First-principles data

## elemental silicon clathrate VIII, substitutional Al (site 2 of 4), substituted fraction x = 1/46
PBE0 results
theoretical maximum gap around the Fermi energy: 1.386 eV
theoretical energy gap between occupied and unoccupied states: 0.881 eV
M_tot per cell: 1 Bohr magnetons
maximum local spin moment: 0.048 Bohr magnetons
observed: undoped Si (diamond cubic, Fd-3m): band gap = 1.1 eV

## Ta2NbW3C5 (P1)
r2SCAN results
mass density: 13.88 g/cm^3
mean NN distance: 2.131 Å
unit cell dimension a: 5.359 Å
lattice parameter b: 5.407 Å
unit cell dimension c: 5.413 Å
mean Nb–neighbor distance (5 nearest neighbors): 2.220 Å

## elemental lithium (Fm-3m), (001) surface, slab thickness = 19.4 Å
PBEsol results
D(E) averaged from about 0.2 eV below to about 0.2 eV above E_F: 0.495 states/eV per atom

## TiSnS4 (P2/m)
LDA results
remark: doubtful: it includes the strain energy of another functional's geometry
ΔE_f: -0.90 eV atom⁻¹